Computed values

We ran rev-vdW-DF2 on trigonal PbGe<sub>2</sub>C [P3m1] and found that its volume is 20.1 Å³ per atom. We ran GGA-PBEsol on cubic zinc phosphide [Pn-3m] and found that its volume is 17.7 Å³ per atom. Experimentally, Zn3P2 (P42/nmc) has a volume of 18.59 Å³/atom (diffraction). When fcc titanium is calculated with GGA-PBEsol, the volume is 16.6 Å³ per atom. Measurements on Ti (P63/mmc) find a volume of 17.64 Å³/atom (diffraction). We ran GGA-PBEsol on rhombohedral Al<sub>4</sub>Ni<sub>3</sub>Pt [R3] and found that its volume is 12.7 Å³ per atom. We ran r²SCAN+rVV10 on orthorhombic WMo<sub>3</sub>Se<sub>8</sub> [Pmm2] (-1.5% (010) biaxial strain) and found that its hole mass (harmonic mean over directions) is 0.950 m_e. We ran r²SCAN on rhombohedral SnAl<sub>2</sub>CaO<sub>6</sub> [R32] (pressurized to 10 GPa) and found that its change in volume is -4.747 %. We ran GGA-PBEsol on monoclinic Cd<sub>2</sub>As<sub>3</sub>I [C2/c] and found that its volume is 26.2 Å³ per atom. Experimentally, it has a volume of 26.35 Å³/atom (diffraction). We ran GGA-PBEsol on rhombohedral lanthanum ferrite [R-3c] and found that its volume is 11.2 Å³ per atom. In experiments on LaFeO3 (Pnma), the volume is 12.10 Å³/atom (50 K, diffraction). When wurtzite cadmium oxide [P6<sub>3</sub>mc] is calculated with r²SCAN, the volume is 16.5 Å³ per atom. When CdO (Fm-3m) is measured, the volume is 12.94 Å³/atom (diffraction). We ran GGA-PBEsol on GeSi3 [Pmc21] and found that its volume is 20.6 Å³ per atom. When hexagonal Ru<sub>2</sub>Si [P6<sub>3</sub>/mmc] (pressurized to 3 GPa) is calculated with GGA-PBE, the net magnetic moment is 0.16 μB per atom. When orthorhombic AlInAsSb [Ima2] (Cm configuration) is calculated with PET-OMAD-S+D3(BJ) (machine-learned potential), the volume is 27.5 Å³ per atom. We ran GGA-PBEsol on orthorhombic aluminum tantalate [Cmmm] (pressurized to 6 GPa) and found that its lowest optical phonon at the zone centre (negative if imaginary) is 118.9 cm⁻¹. We ran RPBE on SiGe [I-4m2] (remark: doubtful: it includes the strain energy of another functional's geometry) and found that its formation energy is 0.37 eV per atom. We ran r²SCAN on LaBiAl2O6 [Fm-3m] (remark: doubtful: it includes the strain energy of another functional's geometry) and found that its formation energy is -2.98 eV per atom. We ran GGA-PBEsol on SrGa3 [Pm-3m] and found that its volume is 21.7 Å³ per atom.